compound, symmetry, theory, remark, cell volume per atom [Å^3/atom], experimental value
BaMgBiH, P4/nmm, PET-OMAD-S (machine-learned potential), -, 25.3, -
Ca2Sr5, No. 15, r²SCAN, -, 52.8, -
HfVO4, P2/c, HSE06, -, 10.2, -
Nb6Co5Rh, C2/m, r²SCAN, -, 14.2, -
Al3CuIr3, No. 8, r²SCAN, -, 14.0, -
Zr2TiS3Se3, R3, r²SCAN+D3(BJ), -, 22.9, -
Ga4SnSb2Te, Fmm2, HSE06, -, 29.4, -
SnZrS3Se, No. 6, rev-vdW-DF2, -, 23.8, -
Cd6Pb2Se4TeS3, No. 42, PBEsol, -, 30.0, -
MgGaZn2, No. 2, PET-OMAD-S (machine-learned potential), doubtful, 16.3, -
CuCo4, No. 87, r²SCAN, -, 10.9, -
IrSbTe, No. 198, MACE-MPA-0+D3(BJ) (machine-learned potential), -, 21.9, -
Hf4Y3LaO14, No. 166, SevenNet-0 (machine-learned potential), -, 13.5, -
Cu3Sc3SiGe2, No. 189, PBEsol, -, 15.5, -
Ti2CaO4, No. 63, PBEsol, -, 10.5, volume 10.87 Å³/atom (diffraction)
orthorhombic Bi2Se3, Pnma, r²SCAN, -, 29.7, volume 28.11 Å³/atom (diffraction)
Rh6Ta7, No. 166, PET-MAD-S 1.6 (machine-learned potential), -, 16.1, -
MgCdZn2Se4, Cm, PBEsol, -, 24.8, -
YScTa2Ir4SbP3, Pm, HSE06, -, 18.4, -
BaBi2, I41/amd, HSE06, -, 36.3, -
Mo3W2Nb3, No. 2, PET-OMAD-S (machine-learned potential), -, 16.2, -
Mg2SrO3, No. 71, r²SCAN+D3(BJ)-ATM, -, 12.1, -
Sc2MgN, No. 194, PET-OMat-S (machine-learned potential), -, 17.9, -
AlCu2Ca, No. 194, r²SCAN, -, 19.2, -
Ti2MnTe6, C2/m, rVV10, -, 27.8, -
Sr2GeO4, No. 11, SevenNet-l3i5 (machine-learned potential), -, 16.3, -
Gd4RbCs3Se8, No. 166, PBEsol, -, 31.5, -
Hg2U, No. 191, r²SCAN, -, 23.2, volume 23.00 Å³/atom (diffraction)
BeMg3C2, No. 224, r²SCAN+D3(BJ), -, 11.6, -
CoMn2Fe6, No. 148, r²SCAN, doubtful: the cell isn't fully relaxed, 11.3, -
Mn, No. 223, MEAM (force field), -, 12.6, "Mn (I-43m): volume 12.21 Å³/atom (298 K, diffraction)"
V2CdO6, No. 38, r²SCAN, -, 17.2, V2CdO6 (C2/m): volume 12.01 Å³/atom (diffraction)